First-principles data

| crystal | space group | system | observed | theory | remark | result |
|---|---|---|---|---|---|---|
| cubic Bi₄Au₃Sm₃ (100) surface | I-43d, cubic | - | - | r²SCAN | - | surface energy 0.91 J/m2 |
| triclinic V₄SrO₁₀ | P-1, triclinic | - | - | r2SCAN+U | - | shear modulus 46 GPa; Young's modulus 119 GPa |
| triclinic CdKGeAs₂ | P-1, triclinic | start: r²SCAN | - | GW (G0W0@r2SCAN) | - | calculated band gap 1.47 eV |
| monoclinic Rb₂Ge₂Se₅ | C2/c, monoclinic | start: r²SCAN | - | G0W0@r2SCAN | - | least direct gap by G0W0 from r2SCAN 3.26 eV; excess of the least direct gap over the band gap by G0W0 from r2SCAN 0.01 eV |
| monoclinic AlCoSi (100) surface | P2₁/m, monoclinic | no spin | - | r²SCAN | - | surface energy 1.36 J/m2 |
| orthorhombic chromium(III) vanadate | - | - | - | r2SCAN+U | - | shear modulus 63 GPa; Young's modulus 159 GPa |
| orthorhombic Ga₂Rb₃As₂ | Immm, orthorhombic | - | - | r²SCAN | - | formation energy -0.52 eV/atom |
| rhombohedral Pt₂KS₃ | R-3m, rhombohedral | - | volume = 22.63 Å³/atom (diffraction) | r²SCAN | - | volume 23.2 Å³/atom |
| rhombohedral Fe₄CoZnO₈ | R3m, rhombohedral | - | Co0.5Zn0.5Fe2O4 (alloy, Fd-3m): saturation moment per atom = 0.8286 μB (nanostructure, 4 K, VSM to 10 T) | HSE06 | the magnetic order is undecided | largest atomic moment 4.00 μB; magnetisation 1.02 T; lead of parallel spins over the best other order -117 meV per magnetic atom |
| rock-salt lanthanum monoantimonide | Fm-3m, cubic | - | volume = 34.17 Å³/atom (diffraction) | r²SCAN | - | volume 35.3 Å³/atom |
| tetragonal V₈N | P4₂/mnm, tetragonal | - | - | r²SCAN | - | magnetic moment 0.00 μB/atom |
| Ti2NbPd | Fm-3m | - | - | r²SCAN | - | formation energy -0.25 eV/atom |
| orthorhombic MnZnCdTe₃ | Imm2, orthorhombic | - | - | HSE06 | - | calculated band gap 2.29 eV |
| NaSrAsO4 | P61 | - | - | r²SCAN | - | density 3.94 g/cm³; energy above competing phases 32 meV/atom; cohesive energy 4.69 eV/atom |
| monoclinic MgY₄S₇ | Cm, monoclinic | - | - | r2SCAN+rVV10 | - | formation energy -2.29 eV/atom |
| trigonal CdLi₂O₂ | P-3m1, trigonal | - | - | r²SCAN | - | formation energy -1.70 eV/atom |
| trigonal VCa₂O₃ | P-3m1, trigonal | - | - | r2SCAN+U | - | formation energy -2.90 eV/atom |
| hexagonal GaNiV | P6₃/mmc, hexagonal | - | - | PBEsol | - | density 8.03 g/cm³; energy above competing phases 28 meV/atom; states at Fermi level 0.79 per eV per atom |
| GaPSe2S2 | P222 | - | - | G0W0@r2SCAN, before the exciton | - | calculated band gap by G0W0, before the exciton 2.98 eV |
| triclinic ZrCaGeO₅ | P-1, triclinic | - | - | r²SCAN | - | bulk modulus 111 GPa |
| CuCd2GaTe4 | I-42m | - | - | HSE06 | - | volume 31.4 Å³/atom |
| orthorhombic Al₅Ni₃Hf₂ (131) surface | Cmc2₁, orthorhombic | no spin | - | r²SCAN | - | surface energy 2.12 J/m2 |
| FeCo3 | Fm-3m | - | - | r²SCAN | - | magnetic moment 2.14 μB/atom |
| triclinic CoAgF₆ | P-1, triclinic | - | - | r2SCAN+U | - | volume 12.3 Å³/atom |